Computed values

When edgarbaileyite (Hg$_{6}$Si$_{2}$O$_{7}$) (uniaxial [100] strain of +1.6%) is calculated with PBE+D3(BJ), the average volume per atom is 17 Å3/atom. When unstrained Hg6Si2O7 (C2/m) is measured, the volume is 16.74 Å³/atom (diffraction). We ran DFT (r2SCAN) on In$_{2}$Ga$_{2}$SbP$_{3}$ (Cmm2) and found that its average volume per atom is 25 Å3/atom. When LiTl2InF6 (Fm-3m) is calculated with PET-OMAD-S (machine-learned potential), the average volume per atom is 15 Å3/atom. When SnPtS$_{4}$ (P2/m) (+2% (100) biaxial strain) is calculated with MACE-MPA-0+D3(BJ) (machine-learned potential), the average volume per atom is 21 Å3/atom. When Cd$_{2}$SSe (R$\bar{3}$m) is calculated with PET-OMAD-S (machine-learned potential), the average volume per atom is 21 Å3/atom. When zirconium silicate (Cmmm) is calculated with MACE-MPA-0+D3(BJ) (machine-learned potential), the average volume per atom is 10 Å3/atom. In the lab, ZrSiO4 (I41/amd) shows a volume of 10.90 Å³/atom (diffraction). When orthorhombic palladium monosilicide is calculated with PET-OMAD-S (machine-learned potential), the average volume per atom is 15 Å3/atom. In experiments on it, the volume is 14.51 Å³/atom (diffraction). We ran MACE-MPA-0 (machine-learned potential) on Pb$_{3}$ZrTi$_{2}$O$_{9}$ (Pmm2) (remark: doubtful: it relaxed to a cell whose proportions differ from the given one's by over 8%) and found that its average volume per atom is 15 Å3/atom. When TaNb$_{3}$N$_{4}$ (Cmmm) is calculated with PET-MAD-S 1.6 (machine-learned potential), the average volume per atom is 11 Å3/atom. We ran DFT-PBE on Cd$_{5}$SSe$_{2}$Te$_{2}$ (R3m) and found that its average volume per atom is 32 Å3/atom. We ran DFT-PBEsol on Cu$_{2}$GaAl$_{2}$ (P3m1) and found that its average volume per atom is 15 Å3/atom. We ran DFT-PBE on K4Cd2CS2 (P4/mmm) and found that its average volume per atom is 28 Å3/atom.